First-principles data

Compound & Symmetry & Method & Average volume per atom [Å³ per atom] & measured \\
\hline
NaGdO2 & I41/amd, tetragonal & GGA-PBE & 14.5 & volume = 14.28 Å³/atom (diffraction) \\